GW (G₀W₀@PBE) run on lithium zinc phosphide in F-43m, uniaxially strained by +2.25% along [110], zero transverse strain finished: calculated minimum direct energy gap = 2.245 eV
PBE run on PbGe2SiO8 in C2, +0.5% [100] uniaxial strain finished: a-axis lattice constant = 7.120 Å, lattice parameter b = 7.096 Å, lattice parameter c = 7.759 Å, ρ_calc = 4.308 g/cm3, nearest-neighbor distance averaged over all atoms = 1.751 Å, shortest Si–X distance (X in the first shell) = 1.648 Å
LDA run on ScFeGe in P-62m finished: magnetic moment = 0.5 μ_B/atom
PBE run on SnSeTe, 2D form, at the lattice parameters of ZrSeTe finished: calculated energy gap = 0.0 eV
Stillinger-Weber (force field) run on Cd3HgZn2S6 in Cm finished: bulk modulus B = 68 GPa
MACE-MPA-0+D3(BJ) (machine-learned potential) run on InGaSSe in P-6m2 finished: VRH shear modulus G = 15.74 GPa, E_Hill = 39.73 GPa, elastic tensor component C11 = 73.64 GPa, elastic tensor component C12 = 28.42 GPa, elastic tensor component C13 = 10.70 GPa, elastic tensor component C33 = 32.16 GPa
revPBE run on ZnSc2O4 in Fd-3m (remark: doubtful: it includes the strain energy of another functional's geometry) finished: E_f = -2.7 eV/atom
MACE-MPA-0 (machine-learned potential) run on La2Ag4TlCd in P4/mmm finished: E_f = -0.3 eV/atom
GFN1-xTB (tight binding) run on gallium mononitride in P63/mmc, at a pressure of 10 GPa finished: elastic tensor component C44 = 30.92 GPa
MACE-MPA-0 (machine-learned potential) run on SrRuO3 in I4/mcm finished: V/N = 13 Å^3/atom [observed: SrRuO3 (Pnma): volume = 12.08 Å³/atom (diffraction)]
PBEsol run on GaInAl2N4 in P2/m finished: a-axis lattice constant = 5.212 Å, lattice parameter b = 3.008 Å, lattice parameter c = 5.235 Å, ρ_calc = 6.313 g/cm3, nearest-neighbor distance averaged over all atoms = 2.085 Å, β (conventional cell) = 109.3 deg
HSE06@PBE run on stannic sulfide, 2D form finished: ionization potential (IP) = 7.4 eV
PET-OMat-S (machine-learned potential) run on CaCd2ZnO4 in Pm finished: V/N = 16 Å^3/atom
r2SCAN+D4+SOC run on NaThCuS3 in Cmcm (remark: doubtful) finished: harmonic mean of the directional hole effective masses = 1.411 m₀
SevenNet-0 (machine-learned potential) run on PtCoPd in P3m1 (remark: without LO-TO splitting) finished: top zone-centre optical mode = 232 cm^-1
PBEsol run on NbSi2CGe2 in Imm2 finished: ρ_calc = 4.843 g/cm3, nearest-neighbor distance averaged over all atoms = 2.165 Å, a-axis lattice constant = 3.077 Å, lattice parameter b = 3.855 Å, lattice parameter c = 17.71 Å, mean bond length between the Nb site and its 2 nearest neighbours = 2.101 Å
PW91 run on PtCdPb in F-43m finished: density of electronic states g(E) within roughly 0.4 eV on either side of the Fermi level = 0.412 states/eV per atom
PBEsol run on La2PdNiGa4 in Amm2, uniaxially strained by +1% along [010], zero transverse strain finished: nearest-neighbor distance averaged over all atoms = 2.635 Å, shortest La–X distance (X in the first shell) = 3.207 Å, maximum first-shell bond length around lanthanum = 3.424 Å
WC run on GeSi3C3Sn in P3m1 finished: density of electronic states g(E) within roughly 0.2 eV on either side of the Fermi level = 0.164 states/eV per atom
PBE+D3(BJ) run on Ta2PbS6 in C2/m finished: ρ_calc = 7.078 g/cm3, nearest-neighbor distance averaged over all atoms = 2.520 Å, a-axis lattice constant = 11.02 Å, lattice parameter b = 3.226 Å, lattice parameter c = 10.29 Å, β (conventional cell) = 102.4 deg
PBEsol run on BaSrW2O8 in I-4, under biaxial strain of +1.5% in the (001) plane finished: out-of-plane strain ε⊥ for the (001) orientation = -1.436 %
PW91 run on Mo2SeS3, sheet, +0.8% biaxial strain in its plane finished: E_vac − E_CBM = 4.4 eV
GW (G₀W₀@PBE) run on ordered MgS0.5Se0.5 in P-4m2, uniaxially strained by +1.6% along [001], zero transverse strain finished: calculated minimum direct energy gap = 4.186 eV
PBEsol run on Sn3GeSi2N8 in Pm, +1.2% biaxial strain in the (001) plane finished: electron band mass = 0.23 m₀
PET-OMat-S (machine-learned potential) run on rock-salt lanthanum monoantimonide, under biaxial strain of +2% in the (001) plane finished: strain energy Es = 10.50 meV atom⁻¹, average of the two in-plane principal stresses (tension taken as positive) = 2.278 GPa
HSE06 run on ordered W0.5Mo0.5O3, 2D form finished: calculated minimum direct energy gap = 1.882 eV
PBE run on C15 HfW2 in Fd-3m finished: a-axis lattice constant = 7.618 Å, ρ_calc = 16.41 g/cm3, nearest-neighbor distance averaged over all atoms = 2.848 Å, shortest Hf–X distance (X in the first shell) = 3.158 Å, maximum first-shell bond length around hafnium = 3.299 Å [observed: a = 7.571 Å (diffraction), density = 16.8 g/cm³ (approximate)]
PBE run on Hf4CN2 in F222 finished: calculated energy gap = 0.0 eV
PBE run on GaAlO3 in R-3, -2% [11-20] uniaxial strain finished: mean transverse strain ε_trans = 0.579 %
PBE0@PBE run on GeSi2N4 in P21/m, +4.5% [010]/[100] shear strain finished: calculated energy gap = 5.7 eV
PBE run on RbTl2Bi in Fm-3m, under biaxial strain of -0.8% in the (001) plane finished: ρ_calc = 8.232 g/cm3, nearest-neighbor distance averaged over all atoms = 3.585 Å, shortest Bi–X distance (X in the first shell) = 3.585 Å, maximum first-shell bond length around bismuth = 3.585 Å, out-of-plane strain ε⊥ for the (001) orientation = 1.129 %
PBEsol run on KRbMn2O3 in R-3m (remark: not the ground state) finished: ρ_calc = 2.867 g/cm3, nearest-neighbor distance averaged over all atoms = 2.186 Å, a-axis lattice constant = 6.048 Å, lattice parameter c = 15.49 Å, mean bond length between the Mn site and its 3 nearest neighbours = 1.832 Å